## HfSrN2 [No. 129], (001) facet
RPBE results
RPBE-calculated carbon adsorption energy ΔE_C*: 2.90 eV

## La3Ta3N8 [P21/c]
r2SCAN results
energy relative to the most stable decomposition products: -54 meV per atom

## SrLaMgPN4 [I-4]
r²SCAN+U, at the ground state's structure results
estimated depth of the Ce³⁺ 5d level below the conduction band edge: 0.24 eV

## In8NiSe6 [No. 58], (110) facet, without spin polarization
r²SCAN+rVV10 results
WF: 4.55 eV

## Co2La2Si2I [No. 115]
r2SCAN results
E_form: -0.91 eV per atom

## WZn3O6 [No. 113]
r²SCAN+rVV10 results
bulk modulus: 145 GPa

## MnMg28CuO32 [No. 123]
r²SCAN+U results
mean atomic volume: 9.5 Å³ per atom

## Ga12O17 [No. 186]
r2SCAN results
mean atomic volume: 12.1 Å³ per atom

## Au3Sc [No. 139]
r2SCAN results
shear modulus: 38 GPa
tensile modulus: 104 GPa

## La4O4NF [No. 10]
r2SCAN results
E_form: -3.36 eV per atom

## GeS2 [P-4c2]
HSE06 results
theoretical band gap: 2.31 eV
measured: GeS2 (amorphous): optical gap 3.15 eV

## Sn3Zn2CdN6 [No. 33]
HSE06 results
theoretical smallest valence-to-conduction band separation at the same k-point: 1.15 eV
bandgap calculated with spin–orbit coupling (SOC): 1.15 eV

## Th5Si4 [Pnma]
r2SCAN results
bulk modulus: 87 GPa

## CoMnSc [No. 74], (013) facet
r2SCAN results
surface formation energy: 1.85 J m-2

## MoSn2Be3Ag6Te11Cl [No. 8]
r²SCAN+rVV10 results
theoretical band gap: 0.00 eV

## PbO [P4/n]
HSE06+D3 results
mean atomic volume: 20.4 Å³ per atom
measured: PbO (P4/nmm): volume 19.88 Å³/atom (300 K, diffraction)

## Cu11S9 [R3m]
r2SCAN results
E_form: -0.26 eV per atom

## KNOF2 [No. 62]
r²SCANh results
net spin moment: 0.00 μB per atom

## Al2CdAg3 [No. 156]
r2SCAN results
theoretical band gap: 0.00 eV

## W3HfNiO12 [No. 198]
HSE06 results
theoretical band gap: 5.19 eV

## AlBeCo2 [No. 225], (100) facet, without spin polarization
r2SCAN results
surface formation energy: 3.01 J m-2

## RhAs [No. 62]
HSE06 results
mean atomic volume: 15.3 Å³ per atom
measured: volume 15.09 Å³/atom (diffraction)

## MgBaO2 [No. 152]
r²SCAN+rVV10 results
mean atomic volume: 16.8 Å³ per atom

## TiO2 [No. 162]
r2SCAN results
bulk modulus: 216 GPa
measured: TiO2 (rutile, P42/mnm): bulk modulus 215.5 GPa (adiabatic, ultrasonic)